Simulation summary

Crystal & Symmetry & Theory & Volume [Å³/atom] & experiment \\
\hline
rock-salt ZrC & Fm$\bar{3}$m & DFT-LDA & 12.5 & volume = 12.98 Å³/atom (298 K, diffraction) \\
TiO$_{2}$-II & - & DFT (PBE) & 10.5 & TiO2 (P42/mnm): volume = 10.40 Å³/atom (diffraction) \\